Task: estimate the PBE+D3(BJ) result for Se (P3121) (-0.8% biaxial strain in the (0001) plane).
Answer: total energy per atom referenced to zero strain 0.383 meV atom⁻¹ and mean in-plane stress σ∥ (positive = tensile) -0.255 GPa

Task: estimate the PET-OMat-S (machine-learned potential) result for HfSnS₃O (#8) (+2.4% uniaxial strain along [010]).
Answer: volume per atom 21.7 A^3/atom

Q: What does GGA-PBEsol give for Cr₂MoO₉ (#123) (at 10 GPa)?
A: The ΔV/V0 is -4.208 %.

Task: estimate the SevenNet-l3i5 (machine-learned potential) result for Sr₂ZrNbO₆ (#123) (remark: without LO-TO splitting).
Answer: highest phonon wavenumber at q = 0 (without LO–TO splitting) 735 cm⁻¹

Task: estimate the GGA-PBEsol result for TiNbCAs (#160).
Answer: mass density 6.926 g/cc, mean distance to the closest neighbouring atom 2.291 Å, lattice parameter a 3.242 Å, unit cell dimension c 18.00 Å and As-site bond length averaged over the 6 nearest neighbours 2.657 Å

Q: What does MACE-MPA-0 (machine-learned potential) give for ordered HfSiSe₀.₅S₀.₅ (#99)?
A: The formation energy is -1.07 eV per atom.

Task: estimate the GGA-PBEsol result for La₂ScIn₉ (#164).
Answer: volume per atom 24.8 A^3/atom

Task: estimate the PBE+D3(BJ) result for RbBH₈O₇ (#2).
Answer: volume per atom 9.9 A^3/atom

Task: estimate the PET-OMat-S (machine-learned potential) result for NbSi7C8 (P3m1).
Answer: formation energy -0.15 eV per atom

Q: What does PBEsol+U give for NiBi₂PbO₆ (#146)?
A: The CBM effective mass is 1.48 m0.

Task: estimate the rev-vdW-DF2 result for Mo3SnTe8 (Pmm2).
Answer: formation energy -0.11 eV per atom

Task: estimate the PET-MAD-S 1.6+D3(BJ) (machine-learned potential) result for tetrarooseveltite (BiAsO₄) (+2% biaxial strain in the (001) plane).
Answer: volume per atom 12.8 A^3/atom
When unstrained BiAsO4 (I41/a) is measured, the volume is 12.58 Å³/atom (diffraction).

Q: What does GW (G0W0@PBE) give for alpha-Ga₂O₃?
A: The calculated direct band gap is 4.904 eV.
Experimentally, it has a smallest direct gap of 5.32 eV (corundum).

Task: estimate the WC result for Ir2PtCuAl8 (C222).
Answer: electronic DOS in a window of about ±0.4 eV centered on the Fermi energy 0.425 states/eV per atom

Task: estimate the LAK result for K₃ClI₂ (#164) (+1.2% biaxial strain in the (11-20) plane).
Answer: calculated direct band gap 4.168 eV

Q: What does PET-OMat-S (machine-learned potential) give for Ag₃Cu₂NiSn₂ (#38)?
A: The volume per atom is 16.8 A^3/atom.

Q: What does r²SCAN give for LaSc₃N₄ (#65)?
A: The compression modulus is 179 GPa.

Q: What does LDA give for zinc-blende CdS (#216) (+1.5% biaxial strain in the (111) plane)?
A: The direction-averaged hole mass mh (harmonic mean) is 0.237 m0.
Experiment gives unstrained CdS (phase not stated) a hole mass of 0.8 m_e (weighted average).

Task: estimate the r²SCAN result for HfZr4AlN6 (Pm).
Answer: electronic DOS in a window of about ±0.4 eV centered on the Fermi energy 0.261 states/eV per atom

Q: What does GGA-PBE give for La₂CrO₆ (#121) (-0.5% biaxial strain in the (001) plane)?
A: The lattice parameter a is 4.277 Å, the unit cell dimension c is 15.69 Å, the mass density is 4.926 g/cc, the mean distance to the closest neighbouring atom is 1.998 Å, the min. La–1NN distance is 2.429 Å and the d_max from La to its first coordination shell is 2.463 Å.

Task: estimate the GGA-PBE result for Tl₂MnCoBr₆ (#164) (+2.25% biaxial strain in the (0001) plane) (remark: doubtful).
Answer: electron spin polarization in an energy window around EF -67.79 %

Task: estimate the GGA-PBEsol result for ordered Ta₀.₅Nb₀.₅N (#25).
Answer: lattice parameter a 2.863 Å, b lattice parameter 2.930 Å, unit cell dimension c 5.072 Å, mass density 11.78 g/cc and mean distance to the closest neighbouring atom 2.207 Å

Task: estimate the SevenNet-0 (machine-learned potential) result for ordered Ba₀.₅Sr₀.₅RuO₃ (#123) (+2% uniaxial strain along [110]).
Answer: volume per atom 13.1 A^3/atom

Q: What does GGA-PBEsol give for Ti₂CSi (#25)?
A: The formation energy is -0.36 eV per atom.

Task: estimate the LDA result for In₃P₂As (#44) (+1.5% uniaxial strain along [100]).
Answer: calculated bandgap energy 0.00 eV

Q: What does r²SCAN give for Rb2NaScF6 (Fm-3m)?
A: The formation energy is -3.61 eV per atom.

Task: estimate the rev-vdW-DF2 result for CuSn₃O₄ (#123).
Answer: volume per atom 15.7 A^3/atom

Task: estimate the GGA-PBEsol result for ordered Mg₀.₅Zn₀.₅O (#99) (-1.5% uniaxial strain along [001]).
Answer: lattice parameter a 3.018 Å, unit cell dimension c 12.52 Å, mass density 5.313 g/cc, mean distance to the closest neighbouring atom 2.080 Å, min. Mg–1NN distance 2.064 Å and d_max from Mg to its first coordination shell 2.135 Å

Q: What does GGA-PBE give for TiTaNbCo9 (Amm2) (-2% uniaxial strain along [100]) (remark: doubtful: the cells may be in different spin or electronic states, so their differences needn't come from the stated change)?
A: The mass density is 10.07 g/cc and the average transverse strain is 0.344 %.

Q: What does PBE+D3(BJ) give for NbWSe₄ (#187)?
A: The electronic DOS in a window of about ±0.2 eV centered on the Fermi energy is 0.448 states/eV per atom.

Task: estimate the optB88-vdW result for ordered AuAl₁.₂₅Ga₀.₇₅ (#215).
Answer: electronic DOS in a window of about ±0.4 eV centered on the Fermi energy 0.325 states/eV per atom

Q: What does HSE06@PBE give for ordered Ge₀.₂₅Si₀.₇₅O₂ (#10) (-2.4% uniaxial strain along [100], other dimensions held)?
A: The calculated bandgap energy is 6.25 eV.